PET-OMat-S (machine-learned potential) gives Ga₂PdCo₂IrMn₂ (No. 115) (biaxial ε∥ = +2.4%, (001) plane) a mean atomic volume of 13.4 Å3/atom.
PET-OMat-S (machine-learned potential) predicts that Sn₃SeTe₂ (No. 164) (P-3m1-ordered, unlike-pair fraction 33%) has a mean atomic volume of 31.1 Å3/atom.
rev-vdW-DF2 predicts that Cd₄GeSiO₈ (No. 10) has a mean atomic volume of 11.6 Å3/atom.
PET-MAD-S 1.6 (machine-learned potential) gives Cu2SiSe3 (P21/c) (-1.5% biaxial strain in the (001) plane) a mean atomic volume of 20.5 Å3/atom.
r2SCAN+D3(BJ) predicts that ordered Bi₂Se₁.₅Te₁.₅ (No. 160) has a mean atomic volume of 31.8 Å3/atom.
EAM (force field) predicts that Ni₂PdCo₃ (No. 38) has a mean atomic volume of 11.8 Å3/atom.
HSE12s gives VAu₃SSe₃ (No. 160) a mean atomic volume of 27.3 Å3/atom.
MACE-MPA-0 (machine-learned potential) gives Ru₂MgP (No. 63) a mean atomic volume of 14.4 Å3/atom.
PET-OMat-S (machine-learned potential) predicts that Mo₂La₂C₃ (No. 12) has a mean atomic volume of 16.6 Å3/atom.
DFT-PBEsol predicts that UNaK₂Cl₆ (No. 225) has a mean atomic volume of 31.0 Å3/atom.
DFT-r2SCAN gives AlRhRuTi (No. 216) (biaxial ε∥ = -1.2%, (110) plane) a mean atomic volume of 13.6 Å3/atom.
MACE-MPA-0 (machine-learned potential) predicts that FeNb₈ (No. 139) has a mean atomic volume of 17.4 Å3/atom.
Experiment gives unstrained MoO3 (Pnma) a volume of 12.68 Å³/atom (diffraction). r2SCAN+rVV10 predicts that MoO₃ (No. 63) (ε_[010] = -1%, uniaxial) has a mean atomic volume of 12.1 Å3/atom.
When unstrained WMn3O6 (R-3) is measured, the volume is 11.96 Å³/atom (diffraction). DFT-r2SCAN predicts that WMn₃O₆ (No. 148) (ε_[11-20] = -1.5%, uniaxial) (remark: not the ground state) has a mean atomic volume of 11.8 Å3/atom.
As measured, unstrained InLa3N (Pm-3m) has a volume of 26.96 Å³/atom (diffraction). DFT-PBEsol predicts that inverse perovskite InLa₃N (biaxial ε∥ = +4.5%, (001) plane) has a mean atomic volume of 27.8 Å3/atom.
In the lab, C10H12Br2CuN4O2 (P-1) shows a volume of 10.84 Å³/atom (123 K, diffraction). BEEF-vdW predicts that C10H12Br2CuN4O2 (P-1) (remark: doubtful: it relaxed to a cell whose proportions differ from the given one's by over 8%) has a mean atomic volume of 12.1 Å3/atom.